| compound | symmetry | case | functional | remark | result | experimental value |
|---|---|---|---|---|---|---|
| titanium iron boride (TiFeB2) | Pmn2_1 | - | AM05 | not the ground state | net spin moment 0.29 μB per atom | - |
| intermetallic CoPt2Cu | Pmmm | - | DFT-PBEsol | - | incompressibility 238 GPa | - |
| Ti4PdPt3Sn3Si | R3m | - | PET-OMAD-S (machine-learned potential) | - | transverse elastic wave velocity in the polycrystal 2.473 km s⁻¹; θD from elastic constants 311.0 K | - |
| yttrium scandium indium nitride (YSc3InN5) | Imm2 | - | MACE-MPA-0 (machine-learned potential) | - | V/N 12.5 Å^3/atom | - |
| MoW3O8 | P-6m2 | - | PBE+D3(BJ) | - | formation energy per atom -1.90 eV atom⁻¹ | - |
| zirconium molybdenum sulfide (ZrMo2S6) | Cm | - | optB88-vdW | - | calculated electronic band gap 0.00 eV | - |
| platinum germanide (PtGe2) | Pnnm | (010)-oriented surface, film thickness 6.2 Å | optB88-vdW | - | surface energy σ 1.12 J/m2 | - |
| Ti | - | (0001)-oriented film, roughly 12 Å in thickness, outermost Ti sites occupied by Ta | PBEsol+SOC | - | density of electronic states g(E) within roughly 0.2 eV on either side of the Fermi level 1.600 states/eV per atom | - |
| AuGaS2 | R3m | sheet, 2 layers | PBE+D3(BJ) | doubtful | workfunction 4.29 eV | - |
| scheelite LaNbO4 | - | (001)-oriented surface, film thickness 14.7 Å | DFT (r2SCAN) | - | electron affinity 2.88 eV | - |
| Nb2Cr2CN | P4mm | zirconium incorporated on the niobium sublattice (Zr(Nb)) (next to 4 C and 1 N), substitution level 1/8 | DFT (r2SCAN) | - | unit-cell edge length a 3.069 Å; c lattice constant 7.281 Å; avg. dopant–NN distance (5 neighbors) 2.222 Å; volume change per atom 1.270 % | - |
| Sn4Si7Ge | Cm | - | DFT-PBEsol | - | density 4.175 g cm⁻³; mean nearest-neighbor separation 2.442 Å; unit-cell edge length a 17.94 Å; cell parameter along the b axis 4.112 Å; c lattice constant 8.242 Å; lattice angle β of the conventional cell 103.3 ° | - |
| intermetallic Fe2Ni | P-3m1 | platinum incorporated on the nickel sublattice (Pt(Ni)), substitution level 1/9 | DFT-PBEsol | - | substitution energy E_sub -0.29 eV | - |
| tantalum niobium oxide (TaNbO5) | Pmc2_1 | - | PBE0 | doubtful: it includes the strain energy of another functional's geometry | mixing enthalpy with respect to Pbam Ta2O5 and Pbam Nb2O5 1.260 meV/atom | - |
| ordered Mg0.5Zn0.5O | Cmmm | - | HSE06@PBE | - | calculated electronic band gap 3.66 eV | Mg0.5Zn0.5O (alloy, P63mc): band gap = 4.5 eV (film) |
| SbSI | Pnma | - | PBE+D3(BJ) | - | density 5.397 g cm⁻³; mean nearest-neighbor separation 2.709 Å; unit-cell edge length a 8.425 Å; cell parameter along the b axis 4.057 Å; c lattice constant 10.11 Å; average distance d_avg from S to the 3 nearest atoms 2.624 Å | density = 5.33 g/cm³ (308 K, X-ray), a = 8.49, b = 4.16, c = 10.1 Å (diffraction, on the paper's own axes) |